GaAl2P3 (Imm2)
functional: SCAN+rVV10
computed direct band gap: 2.155 eV

orthorhombic TiIr (Cmmm, #65)
functional: PBEsol
λ: 0.511
electron mean free path at 300 K: 4.839 nm

tetragonal HfZr5Rh4Cu2 (I4mm, #107), (110)-plane biaxial strain: +4.5%, cell clamped out of plane
functional: HSE06
computed E_gap: 0.00 eV

Cu3Au-type Pt3Mg
functional: r2SCAN-L
V/N: 15.5 Å^3/atom
experiment: Pt3Mg (P4/mmm): volume = 14.00 Å³/atom (diffraction)